With HISS, we obtain for BaSn2 (space group Pnma) a theoretical electronic band gap of 0.45 eV.

With HISS+SOC, we obtain for AuCa2P2Pt (space group #187) an atomic volume of 20.3 Å³/atom.

Calculations on S (space group #67) with HSE06+D3(BJ) yield a theoretical electronic band gap of 1.44 eV. Experimentally, S (Fddd) has a band gap of 2.5 eV.

With TPSS, we obtain for InGa (space group Fd-3m) (remark: doubtful) a mean Fermi velocity ⟨vF⟩ of 9.475 10⁵ m/s.

With PBEsol, we obtain for BaSi6N8O (space group Imm2) an atomic volume of 12.0 Å³/atom.

With PBEsol, we obtain for As2AuGe (space group #12) (-0.75% biaxial strain parallel to (010)) a frequency of the lowest Γ-point optical mode (negative values denote imaginary frequencies) of 54.98 cm⁻¹.

With PBEsol, we obtain for Al3BN4 (space group P-43m) (+0.5% biaxial strain in the (110) plane) (remark: without LO-TO splitting) a highest Γ-point phonon frequency of 755 cm⁻¹.

With r2SCAN, we obtain for LuSe4Ta (space group #13) (-3% strain along [010], no Poisson relaxation) a frequency of the lowest Γ-point optical mode (negative values denote imaginary frequencies) of 54.44 cm⁻¹.

Calculations on NbPt6Ti (space group #123) with PET-MAD-S 1.6 (machine-learned potential) (remark: without LO-TO splitting) yield a highest Γ-point phonon frequency of 272 cm⁻¹.

With PBEsol, we obtain for Hf2Ti2C (space group P-3m1) a single-crystal elastic constant C33 of 210.0 GPa, a single-crystal elastic constant C44 of 55.10 GPa, a Poisson's ratio (Voigt–Reuss–Hill average) of 0.261, a longitudinal sound velocity vl (polycrystalline) of 4.907 km/s, a speed of sound (shear waves, polycrystal) of 2.790 km/s and a Debye temperature from elastic constants of 362.1 K.

With r2SCAN, we obtain for CuRh2V (space group #225) (remark: doubtful: the average over energy may be far from the value at the Fermi level itself, and can even change the other way) a DOS within ~0.2 eV of EF of 0.361 states/eV per atom.

Calculations on FK2O2Rh (space group #164) with PBEsol yield a single-crystal elastic constant C33 of 151.7 GPa, a single-crystal elastic constant C44 of 49.39 GPa, a Poisson's ratio (Voigt–Reuss–Hill average) of 0.258, a longitudinal sound velocity vl (polycrystalline) of 6.006 km/s, a speed of sound (shear waves, polycrystal) of 3.432 km/s and a Debye temperature from elastic constants of 474.7 K.

Calculations on NbO6ScSr2 (space group #12) with TASK yield a theoretical electronic band gap of 4.00 eV.

With r2SCAN, we obtain for Pt9Al2Ga (space group P-3m1) a DOS within ~0.4 eV of EF of 0.575 states/eV per atom, a largest normal-mode wavenumber at the simulation cell's Brillouin-zone center of 234.9 cm⁻¹ and a Pt3Al–Pt3Ga mixing energy (Pm-3m endmembers as reference) of 0.393 meV atom⁻¹.

With r2SCAN, we obtain for Ag5In (space group #123) a heat of formation of 0.01 eV per atom.

With rev-vdW-DF2, we obtain for ZrPtS2Te2 (space group P3m1) a G_VRH of 16.29 GPa, an aggregate Young's modulus Y (VRH) of 41.71 GPa, a single-crystal elastic constant C11 of 88.97 GPa, a single-crystal elastic constant C12 of 30.02 GPa, a single-crystal elastic constant C13 of 13.16 GPa and a single-crystal elastic constant C33 of 33.43 GPa.

Calculations on Hg3S5SeZn3 (space group #156) with PBEsol yield a G_VRH of 21.84 GPa, an aggregate Young's modulus Y (VRH) of 58.94 GPa, a single-crystal elastic constant C11 of 90.95 GPa, a single-crystal elastic constant C12 of 51.02 GPa and a single-crystal elastic constant C13 of 46.35 GPa.

With mTASK, we obtain for Cd5Se4Te (space group #166) a theoretical electronic band gap of 0.00 eV. Experimentally, CdSe0.8Te0.2 (alloy, P63mc) has a band gap of 1.56 eV (film, optical absorption).

With PBEsol, we obtain for AuInNi2Sn2 (space group #115) a DOS within ~0.2 eV of EF of 0.477 states/eV per atom.

Calculations on BrINa2 (space group #166) with HSE06 yield a unit-cell parameter a of 4.411 angstrom, a lattice constant c of 21.62 angstrom, a volumetric mass density of 3.457 g/cm3 and a mean nearest-neighbor separation of 3.084 angstrom.

With HISS, we obtain for CdLa3Zn (space group #63) an atomic volume of 31.6 Å³/atom.

Calculations on Hg3SSe2 (space group #119) with PBEsol (remark: without LO-TO splitting) yield a highest Γ-point phonon frequency of 229 cm⁻¹.

With PBEsol, we obtain for AuIrS2 (space group #166) a direction-averaged hole mass mh (harmonic mean) of 0.587 mₑ, a G_VRH of 38.76 GPa, an aggregate Young's modulus Y (VRH) of 106.1 GPa, a single-crystal elastic constant C11 of 176.1 GPa and a single-crystal elastic constant C12 of 78.27 GPa.

Calculations on PbRhCl6 (space group R-3m) with SevenNet-l3i5 (machine-learned potential) (remark: doubtful: it relaxed to a cell whose proportions differ from the given one's by over 8%) yield an atomic volume of 31.0 Å³/atom.

With r2SCAN, we obtain for Cl6CoSn (space group #148) a bulk modulus B0 of 33 GPa.

With HSE06, we obtain for Cu2Se3Si (space group #36) a theoretical electronic band gap of 1.74 eV.

With r2SCAN, we obtain for Li2MnSe4Sn (space group #82) (-1.5% biaxial strain parallel to (001)) a largest normal-mode wavenumber at the simulation cell's Brillouin-zone center of 351.4 cm⁻¹, a largest single-site spin moment (m_max) of 4.408 μ_B, an energy difference ΔE with respect to the unstrained lattice of 1.179 meV atom⁻¹ and a ⟨σ∥⟩ (tension positive) of -0.504 GPa.

With HSE06, we obtain for CsNbRb2Se3Te (space group #8) a theoretical electronic band gap of 2.65 eV.

Calculations on BNbO4 (space group #216) (-1% biaxial strain parallel to (001)) with r²SCAN+D3(BJ) (remark: without LO-TO splitting) yield a highest Γ-point phonon frequency of 1149 cm⁻¹.

With OFR2, we obtain for Ca2HfSe4 (space group #139) a DOS within ~0.2 eV of EF of 0.054 states/eV per atom.

Calculations on Cu2GeHgS2Te2 (space group #5) with HISS yield a theoretical Eg^dir of 1.184 eV.

With PBE0+SOC, we obtain for CsCuSe (space group #63) (ε_[100] = -2.4%, uniaxial) a theoretical electronic band gap of 3.38 eV.